How well do first-principles methods describe C7H9NO2S (P1)?

### Volume
| source | value | notes |
|---|---|---|
| lab | 10.14 Å³/atom | 295 K, diffraction |
| r2SCAN+D3(BJ) | 9.436 Å³/atom | calculated |
| rVV10 | 9.522 Å³/atom | calculated |
| PET-OMAD-S+D3(BJ) (machine-learned potential) | 9.197 Å³/atom | calculated |
| r2SCAN+rVV10 | 9.37 Å³/atom | calculated |
| SevenNet-0+D3(BJ) (machine-learned potential) | 9.164 Å³/atom | calculated |
| HSE06+D3 | 9.649 Å³/atom | calculated |